CaCd2Te5Zn2 (R3m), -1.5% uniaxial strain parallel to [0001] by r²SCAN+rVV10 → theoretical smallest direct gap 1.197 eV
MgIn2GeN4 (I-42m), -1.5% biaxial strain in the (100) plane by HSE → theoretical smallest direct gap 2.003 eV, E_strained − E_unstrained 3.902 meV atom⁻¹, average in-plane stress (tensile positive) -3.140 GPa
AlAu2InSe4 (I-4) by HISS → theoretical smallest direct gap 0.846 eV
Li2O3Sn (Cmmm), +1.2% uniaxial strain parallel to [100] by DSH → theoretical smallest direct gap 5.979 eV
Mg2N3P (Cmc21) by HSE → theoretical smallest direct gap 5.868 eV
Cs4SeTe (P4/mmm) by r²SCAN → theoretical smallest direct gap 2.139 eV
Ag2KPTe4 (I-42m) by r²SCAN+D4 (remark: doubtful: the gap is so narrow that the bands may be crossed or inverted) → theoretical smallest direct gap 0.091 eV
Bi4Rh4SSe3 (R3), +0.8% uniaxial strain parallel to [11-20] by GGA-PBEsol → theoretical smallest direct gap 0.648 eV
MgO3Zn2 (P3m1), +1% (0001) biaxial strain by GGA-PBEsol → theoretical smallest direct gap 1.170 eV [experimental value: MgO3Zn2 (alloy, P63mc): band gap = 3.99 eV (film, optical transmission)]
O9Sr3Ti2Zr (P-3m1), +1.2% (0001) biaxial strain by evGW@r²SCAN → theoretical smallest direct gap 4.921 eV
HgMgSe2 (Pmc21), +1.2% (001) biaxial strain by r²SCAN0 → theoretical smallest direct gap 2.433 eV
Mg2Pb3S3Se2 (R3m) by r²SCANh+SOC → theoretical smallest direct gap 1.173 eV
Sb4Se4TeS (P2/m), -0.5% biaxial strain in the (001) plane by HSE06+D3(BJ) → theoretical smallest direct gap 0.163 eV, E_strained − E_unstrained 0.396 meV atom⁻¹, average in-plane stress (tensile positive) -0.492 GPa
SnGe2N4 (Imma), +0.5% biaxial strain in the (010) plane by HSE → theoretical smallest direct gap 2.009 eV
Se3TeZn4 (Pmm2) by PBE0-1/3 → theoretical smallest direct gap 3.257 eV
MoS8W3 (P-6m2) by GFN1-xTB (tight binding) (remark: doubtful: it relaxed to a cell whose proportions differ from the given one's by over 8%) → theoretical smallest direct gap 1.075 eV [experimental value: Mo0.25W0.75S2 (alloy, P63/mmc): optical gap = 1.9 eV (1 layer, reflectance contrast at room temperature)]